Calculated properties

[r2SCAN+rVV10] cesium potassium calcium iodide (CsKCaI4) (I4mm, #107): energy above the convex hull = 71 meV atom⁻¹, cohesive energy = 3.13 eV per atom, D_calc = 3.56 g/cm3, ΔHf (incl. SOC) = -1.725 eV per atom
[r2SCAN+SOC] BaBe2(BO3)F3 (P6_3, #173): SOC-corrected r2SCAN band gap = 7.02 eV
[HSE06] calcium magnesium silicide (CaMgSi) (P-62m, #189): calculated minimum direct band gap = 0.33 eV, calculated band gap with SOC = 0.33 eV, calculated smallest direct gap including spin–orbit coupling (SOC) = 0.33 eV [observed: CaMgSi (Pnma): band gap 0.26 eV (photoemission)]
[r²SCAN] LaNiIn (P-62m): electric field gradient (EFG) Vzz at lanthanum nuclei = 6.39 ×10²¹ V/m², La quadrupolar asymmetry parameter ηQ = 0.00, magnitude of the La quadrupole coupling constant = 31.8 MHz, highest nuclear quadrupole resonance frequency of lanthanum = 6.82 MHz, electric field gradient (EFG) Vzz at indium nuclei = 1.80 ×10²¹ V/m², In quadrupolar asymmetry parameter ηQ = 0.01
[r²SCAN] V5CrRu6 (Cmmm): DOS at EF = 0.83 per eV per atom
[r2SCAN+rVV10] C16H12CdCl2N4O2 (C2/c, #15): number of 2p electrons per nitrogen atom in filled states = 3.7, occupied N 2p band center relative to the valence band maximum = -5.25 eV, number of 1s electrons per hydrogen atom in filled states = 0.7, occupied H 1s band center relative to the valence band maximum = -5.92 eV, number of 3p electrons per chlorine atom in filled states = 5.7, occupied Cl 3p band center relative to the valence band maximum = -1.43 eV
[r²SCAN] Ti-Fe-Cu compound Ti2FeCu (Fm-3m, #225): ΔHf = -0.13 eV per atom
[r²SCAN] Er2Zn(SO4)2(TeO3)2 (P-1): NN S–O separation = 1.47 angstrom, NN Te–O separation = 1.88 angstrom, NN Zn–O separation = 2.02 angstrom, NN Er–O separation = 2.22 angstrom
[r²SCAN] Ba7Ru4O15Cl2 (R-3m, #166): number of 3p electrons per chlorine atom in filled states = 5.8, mean energy of the filled chlorine 3p states measured from the Fermi level = -4.28 eV
[r²SCAN] AgBiSF2 (Cmcm, #63): average electron effective mass = 0.57 m_0
[r²SCAN] Fe2AlGe (P4/mmm): real part of the dielectric function at 633 nm = 2.3, imaginary permittivity ε″ at 633 nm = 17
[r²SCAN] Fe5SiB2 (I4/mcm): stiffness coefficient c11 = 351 GPa, stiffness coefficient c12 = 144 GPa, stiffness coefficient c13 = 136 GPa, stiffness coefficient c33 = 311 GPa, stiffness coefficient c44 = 155 GPa, stiffness coefficient c66 = 134 GPa
[r²SCAN] Ti2NbGa (Cmcm): average atomic basin volume of titanium from Bader analysis = 12.0 Å3, average atomic basin volume of niobium from Bader analysis = 20.5 Å3, average atomic basin volume of gallium from Bader analysis = 21.0 Å3
[r2SCAN+rVV10] rubidium potassium cadmium arsenide (Rb2K2CdAs2) (R-3m, #166): in-plane (ab) electron effective mass = 0.29 m_0, electron effective mass along the c axis = 0.22 m_0
[r²SCAN] UNiB4 (I4/mmm): maximum spin moment within an atomic sphere = 1.75 μ_B
[r2SCAN+U] MnP2O7 (P-1): energy separation to the next valence band of the same spin = 0.03 eV